First-principles data

DFT (r2SCAN) run on potassium iodate (No. 160) finished: V/N = 28.6 Å3/atom [measured: KIO3 (P1): volume 17.76 Å³/atom (diffraction)]
hybrid DFT (HSE06) run on K4OBr2 (I4/mmm) finished: calculated band-gap energy = 2.19 eV
r2SCAN+U run on Ba₂CaMoO₆ (No. 12) finished: net spin moment = 0.00 μB per atom
DFT (r2SCAN) run on LiY₂NiO₆ (No. 14) finished: maximum local magnetic moment = 0.16 μB, μ_0M_s = 0.11 T, magnitude of the spin polarization at the Fermi level = 100 %, magnetic energy difference ΔE = E_other − E_FM (lowest-energy other order) = 27 meV per magnetic atom
r2SCAN+U run on KAg₂MoF₆ (No. 148) (remark: the magnetic order is undecided) finished: maximum local magnetic moment = 1.76 μB, μ_0M_s = 0.21 T, magnetic energy difference ΔE = E_other − E_FM (lowest-energy other order) = 0.2 meV per magnetic atom
PBE0 run on KDy(CO3)2 (C2/c) finished: density ρ = 4.06 g cm⁻³, E_compound − E_competing phases = -39 meV/atom
DFT (r2SCAN) run on LuMn2B2 (I4/mmm) finished: formation energy = -0.45 eV/atom
DFT (r2SCAN) run on zinc hexafluorotitanate (No. 148) finished: formation energy = -3.29 eV/atom
r2SCAN+U run on brownmillerite Ca₂MnFeO₅ finished: net spin moment = 0.00 μB per atom
a test of r2SCAN's magnetic order (no splitting calculated) run on Ba₂RuH₆ (No. 225) finished: HSE06-calculated average altermagnetic (AM) splitting of opposite-spin bands = 0.000 eV
PBE force theorem run on CuPdF₄ (No. 12), transition: Curie finished: Weiss constant θ from force-theorem J_ij = -241 K
DFT (PBE) run on Ti₂ZnO (No. 194) finished: calculated band-gap energy = 0.00 eV
r2SCAN+U run on Ca₅Fe₃O₁₂ (No. 2) (remark: the magnetic order is undecided) finished: maximum local magnetic moment = 3.26 μB, μ_0M_s = 0.61 T, magnitude of the spin polarization at the Fermi level = 29 %, magnetic energy difference ΔE = E_other − E_FM (lowest-energy other order) = 1 meV per magnetic atom
r2SCAN+U run on Ag₄Mn₃O₈ (No. 212) finished: V/N = 12.3 Å3/atom
DFT (r2SCAN) run on FeSeS (P21/c) finished: V/N = 14.9 Å3/atom
DFT (PBE) run on LaAuAs (No. 194) finished: net spin moment = 0.00 μB per atom